Crystal & Symmetry & Case & Theory & Remark & Result & measured \\
\hline
CoFe$_4$ & No. 87 & - & revTPSS & - & magnetic moment per atom 2.34 Bohr magnetons per atom & - \\
NiFeGe & No. 194 & - & optB86b-vdW & - & magnetic moment per atom 0.72 Bohr magnetons per atom & - \\
Mn6InGaC2 & Fm-3m & 1 + 1 superlattice & DFT (LDA) & - & magnetic moment per atom 0.74 Bohr magnetons per atom & - \\
InSc$_2$N$_3$ & No. 156 & - & SevenNet-l3i5+D3(BJ) (machine-learned potential) & - & cell volume per atom 14.8 Å³/atom & - \\
YOCl & No. 129 & - & DFT (LDA) & - & unit cell dimension a 3.828 Å; c 6.484 Å; theoretical density 4.907 g cm⁻³; avg. NN distance r$_{NN}$ 2.458 Å; average nearest-neighbor distance around Y (CN = 4) 2.212 Å & a = 3.89, c = 6.59 Å (PbFCl type) \\
YAgTe$_2$ & No. 122 & - & PET-OMat-S (machine-learned potential) & - & G$_{Hill}$ 4.45 GPa; E$_{Hill}$ 12.79 GPa; elastic modulus C$_{11}$ 36.54 GPa; elastic modulus C$_{12}$ 30.04 GPa; elastic modulus C$_{13}$ 32.55 GPa; elastic modulus C$_{33}$ 41.94 GPa & - \\
Ni2GeAl & P4/mmm & - & DFT (LDA) & doubtful: it includes the strain energy of another functional's geometry & enthalpy of formation -0.40 eV per atom & - \\
NbTaHf$_2$C$_2$N$_2$ & No. 160 & (1,1) superlattice & DFT-r2SCAN & doubtful: it includes the strain energy of another functional's geometry & enthalpy of formation -1.31 eV per atom & - \\
ordered InSe$_{0.5}$S$_{0.5}$ & - & nanosheet & DFT (LDA) & doubtful: it includes the strain energy of another functional's geometry & enthalpy of formation -0.49 eV per atom & - \\
VMoTe$_2$Se$_2$ & No. 156 & - & DFT-r2SCAN & - & magnetic moment per atom 0.17 Bohr magnetons per atom & - \\
Sn3S2Se & P-3m1 & - & MACE-MPA-0 (machine-learned potential) & - & enthalpy of formation -0.41 eV per atom & - \\
cubic perovskite CsCdBr3 & Pm-3m & - & PET-MAD-S 1.6 (machine-learned potential) & - & enthalpy of formation -1.59 eV per atom & CsCdBr3 (P63/mmc): formation enthalpy -743 kJ/mol (powder, 298.1 K, solution calorimetry) \\
infinite-layer CoSrO$_2$ & - & - & WC & - & magnetic moment per atom 0.52 Bohr magnetons per atom & - \\
MoSTe & P63mc & - & PBE+D3(BJ) & - & direction-averaged optical dielectric constant 16.46; long-wavelength refractive index n$_∞$ averaged over polarisation directions 4.058 & - \\
Sb4S2TeSeI4 & Pm & 1/1 superlattice & PET-MAD-S 1.6+D3(BJ) (machine-learned potential) & - & cell volume per atom 32.0 Å³/atom & - \\
AlCNi$_3$ & No. 221 & - & LAK & - & DOS within ~0.4 eV of E$_F$ 0.427 states/eV per atom & - \\
ordered Ta$_{0.5}$Nb$_{0.5}$N & No. 25 & - & MACE-MPA-0 (machine-learned potential) & - & enthalpy of formation -1.09 eV per atom & - \\
PdAgCo$_2$ & No. 187 & (1,1) superlattice & PBE+D2 & - & DOS within ~0.4 eV of E$_F$ 1.084 states/eV per atom; spin polarization near the Fermi level -72.94 %; highest spin moment of any atom 1.862 μB & - \\
InSe & - & nanosheet, 2L, θ = 180°, Se atop Se & DFT-HSE06 & - & calculated smallest valence-to-conduction band gap at the same k-point 2.008 eV & - \\
AlInAsP & No. 25 & - & PET-OMat-S (machine-learned potential) & - & enthalpy of formation -0.37 eV per atom & - \\
Cd$_2$AsI & - & nanosheet, bilayer, one layer rotated by 180°, I at the hollow site & rSCAN & - & calculated smallest valence-to-conduction band gap at the same k-point 0.374 eV & - \\
MgCdSeS & I212121 & 1 + 1 superlattice & DFT-PBEsol & - & average electron effective mass 0.17 m_0 & - \\
CuAgTi$_2$ & No. 99 & - & DFT-PBE & - & DOS within ~0.4 eV of E$_F$ 0.638 states/eV per atom & - \\
WSSe & - & nanosheet, double layer, interlayer rotation 180°, S at the W top site & LAK & - & calculated bandgap 1.15 eV & - \\